Calculated properties

According to RPBE, the (110) face of Li3In (space group Fm-3m, No. 225) (4.7 Å film) has a work function Φ of 3.01 eV.

In the lab, Pd (Fm-3m) shows a work function of 5.12 eV (given as minus the chemical potential of the bulk metal). According to r²SCAN, the (10-10) face of hcp palladium (4.8 Å film) has a work function Φ of 5.22 eV.

According to RPBE, the (111) face of Co3Mn (space group Pm-3m, No. 221) (5.9 Å film) (remark: doubtful) has a work function Φ of 4.97 eV.

According to revPBE, the (100) surface of Pd2Ni5 (space group C2/m) (8.3 Å film) has a work function Φ of 4.45 eV.

According to r²SCAN, the (11-20) surface of Ti4CN3 (space group R-3m) (6.0 Å film) has a work function Φ of 3.45 eV.

At the GGA-PBEsol level, the (110) face of Ta2NbIr (space group Fm-3m, No. 225) (9.0 Å film) shows a work function Φ of 4.70 eV.

At the LDA level, a (001)-oriented film of HfNi (about 8 Å thick) shows a work function Φ of 4.30 eV.

At the GGA-PBEsol level, the (101) face of khatyrkite (Al2Cu) (7.5 Å film) shows a work function Φ of 4.52 eV.

According to GGA-PBE, the (010) face of HfTa2Nb2C5 (space group Cm, No. 8) (6.7 Å film) has a work function Φ of 3.42 eV.

At the r²SCAN level, the (11-20) surface of PdTe2 (space group P-3m1) (8.1 Å film) shows a work function Φ of 4.73 eV.

According to r²SCAN, a neutral Cl vacancy (next to 3 Y) in a sheet of YZrCl2 (36-atom cell) (remark: doubtful) has a work function Φ of 4.70 eV.

According to GGA-PBEsol, a (0001)-oriented film of Mo3Sn (about 9 Å thick, with Ga for the outermost Sn) has a work function Φ of 4.94 eV.

Experiment gives the (111) surface of Ag (Fm-3m) a work function of 4.5 eV (single crystal, (111) face, 298 K, UPS secondary electron cutoff). According to GGA-PBE, the (111) surface of Ag (space group Fm-3m) (14.4 Å film) has a work function Φ of 4.43 eV.

According to GGA-PBEsol, the (001) face of Hf2TiC3 (space group Immm, No. 71) (4.8 Å film) has a work function Φ of 3.59 eV.

According to GGA-PBE, Ge substituting for Sb (site 1 of 2) in a sheet of Bi2Sb2S3Te3 (1 in 4) has a work function Φ of 5.32 eV.

According to GGA-PBEsol, the (0001) face of LuAl3 (space group P6_3/mmc, No. 194) (4.6 Å film) has a work function Φ of 3.61 eV.

According to r²SCAN+SOC, a freestanding sheet of TaSnS2Se2 (space group Pm, No. 6) (2 layers) has a work function Φ of 5.51 eV.

When the (110) surface of Cu (Fm-3m) is measured, the work function is 4.5 eV (single crystal, (110) face, angle-resolved photoemission). According to AM05, the (110) face of fcc copper (6.3 Å film) has a work function Φ of 4.38 eV.

According to WC, a (001)-oriented film of ordered Sn0.5Ge0.5O2 (about 8 Å thick ({101} on the underlying tetragonal axes), with Se for the outermost O) has a work function Φ of 5.38 eV.

In the lab, Ge2Sb2Te5 (metastable rock salt, Fm-3m) shows a work function of 5.1 eV (film, (111) face, laser photoemission). According to optB88-vdW, the (010) face of Ge2Sb2Te5 (GST) (space group Cm, No. 8) (9.0 Å film) has a work function Φ of 4.71 eV.

When Al (phase not stated) is measured, the work function is 4.41 eV (one particular crystal face). According to WC, the (10-10) surface of hcp Al (space group P63/mmc) (19.7 Å film) has a work function Φ of 4.07 eV.

According to r²SCAN, the (110) surface of KHg2 (space group Imma) (8.6 Å film) has a work function Φ of 2.72 eV.

At the GGA-PBEsol level, the (0001) face of heazlewoodite (nickel subsulfide) (4.7 Å film) shows a work function Φ of 5.37 eV.

As measured, VTe2 (P-3m1) has a work function of 4.7 eV (film, 1 layer, (001) face, 300 K, synchrotron photoemission). According to PBE+D3(BJ), a sheet of 1T-VTe2 (space group P-3m1) (4 layers) has a work function Φ of 4.60 eV.